tin carbide (SnC<sub>7</sub>) in P-43m, No. 215 by GFN1-xTB (tight binding) -> elastic constant C44 232.8 GPa, Poisson's ratio (Hill average) 0.280, Vickers hardness (empirical estimate) 27.84 GPa, longitudinal speed of sound in a polycrystal 10.36 km/s, transverse speed of sound in a polycrystal 5.733 km/s, elastic Debye temperature 971.3 K
zirconium germanide (ZrGe) in Fm-3m, No. 225 by PBE -> elastic constant C44 23.27 GPa, Poisson's ratio (Hill average) 0.315, longitudinal speed of sound in a polycrystal 5.117 km/s, transverse speed of sound in a polycrystal 2.660 km/s, elastic Debye temperature 322.7 K
Nb<sub>4</sub>ZrC<sub>2</sub>N<sub>3</sub> in P-6m2, No. 187 by PET-OMat-S (machine-learned potential) -> elastic constant C44 86.49 GPa
VHfCN in R3m, No. 160 by PET-OMat-S (machine-learned potential) -> elastic constant C44 143.1 GPa
intermetallic YAu<sub>4</sub>Al<sub>8</sub> in I4/mmm, No. 139 by PET-OMat-S (machine-learned potential) -> elastic constant C44 10.22 GPa, Poisson's ratio (Hill average) 0.379
Re in Fm-3m, No. 225 by PBE -> elastic constant C44 222.1 GPa, Drude plasma energy (mean over directions) 9.372 eV, resistivity times mean free path, ρλ (mean over directions) 4.583 10⁻¹⁶ Ω m², Poisson's ratio (Hill average) 0.281, longitudinal speed of sound in a polycrystal 5.454 km/s, transverse speed of sound in a polycrystal 3.010 km/s [observed: Re (P63/mmc): Poisson's ratio 0.26 (polycrystal, 298 K), longitudinal speed of sound 5.3 km/s, transverse speed of sound 2.89 km/s (polycrystal)]
Li2TiMoO6 in R3, No. 146 by CHGNet 0.3.0 (machine-learned potential) -> elastic constant C44 12.13 GPa, Poisson's ratio (Hill average) 0.342, longitudinal speed of sound in a polycrystal 5.096 km/s, transverse speed of sound in a polycrystal 2.500 km/s, elastic Debye temperature 376.1 K
B2 HfRu in Pm-3m, No. 221 by PBEsol -> elastic constant C44 86.40 GPa, Poisson's ratio (Hill average) 0.290, longitudinal speed of sound in a polycrystal 5.025 km/s, transverse speed of sound in a polycrystal 2.732 km/s, elastic Debye temperature 356.1 K